| Formula | Space group | Case | observed | Method | Remark | Result |
|---|---|---|---|---|---|---|
| niobium ruthenium nitride NbRuN₂ | Pmc2₁, #26 | - | - | PBEsol | - | lowest optical phonon at the zone centre (negative if imaginary) 91.03 cm⁻¹; electron-phonon coupling constant λ 0.706; electrons' mean free path at 300 K 3.308 nm |
| lithium indium sulfide LiInS₂ | P3m1, #156 | - | LiInS2 (Pna21): highest zone-centre phonon = 400.4 cm⁻¹ (single crystal, polarized infrared reflectivity fit) | PET-OMat-S (machine-learned potential) | without LO-TO splitting | highest zone-center phonon 360 cm⁻¹ |
| AlAsO₄ | P3₁21, #152 | biaxially strained by +1.5% in the (0001) plane | - | r2SCAN | - | energy relative to the unstrained cell 1.276 meV/atom; mean in-plane stress, positive in tension 0.969 GPa |
| Fe-Pt-Ni compound FePtNi₂ | F222, #22 | - | - | r2SCAN | - | magnetic moment 1.3 μB per atom |
| CdZn3O4 | P-4m2 | - | - | r²SCAN+D4 | - | electron effective mass 0.13 electron masses |
| ordered Cd₀.₅Zn₀.₅Se₀.₅Te₀.₅ | P3m1, #156 | - | - | HSE06 | - | lowest optical phonon at the zone centre (negative if imaginary) 26.39 cm⁻¹ |
| ordered LiSrBr₀.₅Cl₂.₅ | P1, #1 | - | - | MACE-MPA-0 (machine-learned potential) | - | formation energy -2.3 eV per atom |
| Sc₂PBi | P6₃/mmc, #194 | biaxially strained by +1.5% in the (11-20) plane | - | PBEsol | - | density of states within about 0.2 eV of the Fermi level 0.649 states/eV per atom; energy relative to the unstrained cell 1.505 meV/atom; mean in-plane stress, positive in tension 1.041 GPa |
| SrCu2Ga3 | P6/mmm | - | - | vdW-DF3-opt1 | - | density of states within about 0.2 eV of the Fermi level 0.288 states/eV per atom |
| zirconium iridium nickel silicide ZrIrNiSi₂ | I-4m2, #119 | - | - | HSE06 | - | lowest optical phonon at the zone centre (negative if imaginary) 137.4 cm⁻¹ |
| SnGeSb₂S₅ | R3m, #160 | - | - | r²SCAN+rVV10 | - | formation energy -0.3 eV per atom |
| ordered Hf₀.₅Ti₀.₅Si | Pmn2₁, #31 | - | - | r2SCAN | - | phonon-limited resistivity at 300 K 22 μΩ cm |